Computed values

Formula; Symmetry; Case; Functional; Remark; Result; experimental value
K₂TaNbO₆; #225; -2.4% biaxial strain in the (001) plane; HSE06; -; theoretical smallest valence-to-conduction band gap at the same k-point 3.148 eV; -
Ga₂AlAs₃; #44; +2% biaxial strain in the (001) plane; SevenNet-l3i5 (machine-learned potential); -; "E_strained − E_unstrained 5.000 meV/atom; avg. in-plane stress (+ = tension) 1.682 GPa"; -
TiCo₂Be; #225; +2.25% biaxial strain in the (110) plane; PBEsol; -; "mean Fermi speed 3.243 10⁵ m/s; E_strained − E_unstrained 11.67 meV/atom; avg. in-plane stress (+ = tension) 7.885 GPa"; -
YPd₂B₂C; #139; -; PBE; -; "mass density 7.247 g/cm^3; mean nearest-neighbour distance 1.932 angstrom; cell parameter a 3.774 angstrom; lattice constant c 10.79 angstrom; avg. NN distance at the Pd site (4 neighbors) 2.248 angstrom"; a = 3.76 Å
Bi₂Sb₂Se₃Te₃; #160; -1% uniaxial strain along [1-100]; PBE+D3(BJ); -; theoretical smallest valence-to-conduction band gap at the same k-point 0.224 eV; -
RhPtCuAl; #216; -; LDA (VWN)+SOC; -; "mean density of states in a window of roughly ±0.2 eV centred on EF 0.691 states/eV per atom; mean Fermi speed 3.720 10⁵ m/s"; -
WMo2N3; Cm; -; PET-OMAD-S (machine-learned potential); without LO-TO splitting; highest Γ-point phonon frequency 632 cm^-1; -
MgZnGe2O6; R3; -; mBJ; -; directional harmonic mean hole mass ⟨1/mh*⟩⁻¹ 2.059 m0; -
SnPb₃; #156; at 1.5 GPa; LDA; -; change in cell volume -3.714 %; -
LuAlS3; C2/m; -; RPBE; doubtful; conduction-band effective mass 0.58 m0; -
SrIrCd₄; #51; -1.5% biaxial strain in the (001) plane; PBEsol; -; "maximum first-shell Cd–neighbour separation r_max 3.460 angstrom; (001) out-of-plane strain 1.683 %"; -
In₄Ga₃AlN₈; #6; -; PBE; -; directional harmonic mean hole mass ⟨1/mh*⟩⁻¹ 0.218 m0; -